First-principles data

According to r²SCAN, Ca$_{4}$Cu$_{3}$Ni (Pmm2, orthorhombic) has a C44 of 25.9 GPa, a C55 of 27.4 GPa and a C66 of 24.0 GPa. According to r²SCAN, Rh2O3(II)-type alumina has an atomic volume of 8.3 Å³ per atom. Experiment gives Al2O3 (R-3c) a volume of 8.49 Å³/atom (298 K, diffraction).